Computed values

[PBEsol] RaHfO3 (Pm-3m, no. 221): V/N = 14.8 Å³/atom
[PBEsol] BaSrBi2S5 (Cm): static dielectric constant ε0 = 38.0
[LDA] TiMnCoSn (F-43m, no. 216), +3% biaxial strain in the (001) plane, other dimensions held: DOS near EF (about ±0.2 eV) = 0.354 states/eV per atom, average Fermi velocity = 1.563 10⁵ m/s, E_strained − E_unstrained = 32.09 meV per atom, mean biaxial stress (tension positive) = 12.84 GPa
[HSE06] corundum-type In2S3, -2% biaxial strain in the (11-20) plane: V/N = 21.7 Å³/atom; vs experiment: unstrained In2S3 (R-3c): volume = 21.83 Å³/atom (diffraction)
[PBEsol] BaP2 (I41/amd, no. 141): crystallographic density Dx = 4.611 g/cc, mean nearest-neighbour distance = 2.602 Å, cell length a = 3.967 Å, lattice parameter c = 18.24 Å, P-site bond distance averaged over the first neighbor shell = 2.250 Å
[r²SCAN] AgCu (P63/mmc, no. 194), on the lattice of SnCu: resistivity–mean free path product in the basal plane = 13.94 10⁻¹⁶ Ω m², c-axis resistivity scaling figure of merit (ρ0λ) = 9.435 10⁻¹⁶ Ω m²
[PBEsol] Ti3Rh (Pm-3n, no. 223) (remark: without LO-TO splitting): ω_max(Γ) = 309 cm-1
[r2SCAN+D3(BJ)-ATM] Sr2SiO4 (Fddd, no. 70): lowest zone-centre optic mode frequency (negative when imaginary) = 65.42 cm-1, mean electronic dielectric constant ε∞ = 2.914, long-wavelength index of refraction (isotropic average) = 1.707; vs experiment: Sr2SiO4 (phase not stated): refractive index = 1.756 (at 589 nm, greatest principal value)
[LDA] ordered Al0.5Ga0.5OCl (Pmm2, no. 25): lowest zone-centre optic mode frequency (negative when imaginary) = 111.2 cm-1
[r²SCAN] TaNbN (P31m, no. 157): formation energy per atom = -1.05 eV/atom
[HSE06] Sc3In2GaN6 (P-3m1, no. 164): calculated band-gap energy = 2.97 eV
[r2SCAN+SOC] ZrVSn (I4/mmm, no. 139): V/N = 19.6 Å³/atom